First-principles data

trigonal BP in P3m1, no. 156, C(P) defect (site 1 of 2), 1 in 18
functional: rev-vdW-DF2
calculated widest gap in the density of states around E_F: 0.534 eV
calculated E_LUMO − E_HOMO: 0.000 eV
measured: undoped BP (F-43m): band gap = 2.0 eV (300 K)

(100) tetragonal ordered Ge₀.₅Si₀.₅O₂ surface in P-42₁m, no. 113, 8.6 Å film
functional: PBEsol
E_vac − E_CBM: 5.5 eV

(100) tetragonal LaYV₂O₈ surface in I-4m2, no. 119, 3.6 Å film
functional: PBEsol
E_vac − E_CBM: 3.5 eV

trigonal Ba₃Zr₂TiO₉ in P-3m1, no. 164
functional: r²SCAN
remark: doubtful: it includes the strain energy of another functional's geometry
formation energy per atom: -3.6 eV per atom

tetragonal TiPtSi in I-4m2, no. 119, Ta(Ti) defect, under -0.8% of biaxial strain in the (001) plane (on the ordered crystal's own axes), 6.25% Ta
functional: PBE
lattice parameter along the a axis: 4.138 Å
c: 5.966 Å
mean dopant-site bond length (CN = 4): 2.561 Å
volume change per atom: 0.253 %

Pb2AlNbO6 in P4/mmm, neutral Pb-on-Al antisite, 40-atom cell
functional: LDA
remark: doubtful
net magnetic moment of the simulation cell (spin only): 0.104 Bohr magnetons
largest local spin magnetic moment μ_spin: 0.010 Bohr magnetons

(100) rutile SnO₂ surface in P4₂/mnm, no. 136, 9.7 Å film
functional: r²SCAN
ionization potential: 8.5 eV
measured: SnO2 (rutile, P42/mnm): ionisation energy = 8.5 eV

L10 PtPd in P4/mmm, no. 123, neutral Pd(Pt) defect, under -0.5% of biaxial strain in the (001) plane, 32-atom cell, Pd-rich
functional: PET-MAD-S 1.6 (machine-learned potential)
formation enthalpy: -0.1 eV

(110) rutile TiO₂ surface, 9.7 Å film
functional: r²SCANh
calculated minimum direct band gap: 2.580 eV
measured: bulk TiO2 (rutile, P42/mnm): smallest direct gap = 3.2 eV

HfSnO4 in Cmmm, (100) surface, 10.2 Å film
functional: PBEsol
E_vac − E_CBM: 6.2 eV

MnNiAl2 in P4/mmm, (110) surface, 5.9 Å film
functional: LDA
DOS within ~0.2 eV of E_F: 0.718 states/eV per atom
electron spin polarization in an energy window around E_F: -15.12 %
largest local spin magnetic moment μ_spin: 2.303 Bohr magnetons

NiBr₂, Te(Br) defect in a sheet, 1 in 24
functional: PBEsol
calculated E_LUMO − E_HOMO: 0.000 eV

V2N in I41/amd, (110) surface, 5.6 Å film
functional: PBEsol
DOS within ~0.2 eV of E_F: 1.054 states/eV per atom

monoclinic Pt₂GeCO₂ in Pc, no. 7
functional: PBEsol
K_0: 107 GPa

orthorhombic YScIn₂N₄ in Pmm2, no. 25
functional: PBE
K_0: 164 GPa

(001) perovskite MgGeO₃ surface in Pnma, no. 62, 9.9 Å film
functional: LAK
ionization potential: 7.2 eV

tetragonal La₄Sn₂Pb in I-42d, no. 122
functional: PBEsol
average volume per atom: 33 Å3/atom

MnAu2 in I4/mmm, (001) surface, 13.0 Å film
functional: LDA
surface energy σ: 2.2 J/m²

(0001) hexagonal CoNi₃ surface in P6₃/mmc, no. 194, 6.0 Å film
functional: LDA
magnetization M: 1.0 Bohr magnetons per atom

hexagonal CsRbNi₂Cl₆ in P-6m2, no. 187, neutral V(Cl) defect (site 2 of 2), 30-atom cell, from the pure elements
functional: PBE
formation enthalpy: 1.8 eV

double perovskite Ca₂ZnWO₆
functional: LDA
crystallographic density D_x: 6.283 g cm⁻³
mean nearest-neighbour distance: 2.003 Å
lattice parameter along the a axis: 5.332 Å
lattice parameter b: 5.548 Å
c: 9.246 Å
lattice angle β of the conventional cell: 124.7 °

AlN, freestanding sheet
functional: LDA
ionization potential: 5.6 eV

tetragonal CuMnAs in P4/nmm
functional: LDA
DOS within ~0.4 eV of E_F: 0.417 states/eV per atom
largest local spin magnetic moment μ_spin: 3.199 Bohr magnetons
measured: CuMnAs (tetragonal Cu2Sb type, P4/nmm): ordered moment = 3.6 μB (film, for Mn, 300 K, neutron diffraction)

AgInCr2O8 in I-4
functional: PBE
remark: doubtful
lattice parameter along the a axis: 4.960 Å
c: 11.63 Å

(11-20) rhombohedral ordered Ga₀.₂₅Al₀.₇₅Sb surface in R3m, no. 160, 11.0 Å film
functional: PBE
ionization potential: 4.7 eV

ZrTa2C3 in Pmmn, (010) surface, 9.1 Å film
functional: PBE
mean nearest-neighbour distance: 2.179 Å
vertical distance between the film's topmost and bottommost nuclei: 6.979 Å
shortest interatomic distance d_min: 2.053 Å

Cu in Fm-3m, (001) surface, 19.6 Å film
functional: r²SCAN
surface energy σ: 1.8 J/m²
measured: Cu (Fm-3m): mean surface energy = 1.65 J/m² (solid-vapour)

hexagonal Sr₂Sc₂CAs₂ in P-6m2, no. 187
functional: LDA
DOS within ~0.4 eV of E_F: 0.388 states/eV per atom

(110) chalcopyrite MgSnAs₂ surface, 4.3 Å film
functional: MACE-MPA-0 (machine-learned potential)
surface energy σ: 0.5 J/m²

monoclinic SnSi₅C₆ in C2, no. 5, neutral C(Si) defect (site 1 of 3), 36-atom cell, from the pure elements
functional: r²SCAN
formation enthalpy: 4.4 eV

beta-Sn
functional: LDA
DOS within ~0.2 eV of E_F: 0.509 states/eV per atom
average v_F: 12.26 10⁵ m/s

Li4PH in I41/a, (001) surface, 12.1 Å film
functional: HSE06@PBE
calculated energy gap: 2.1 eV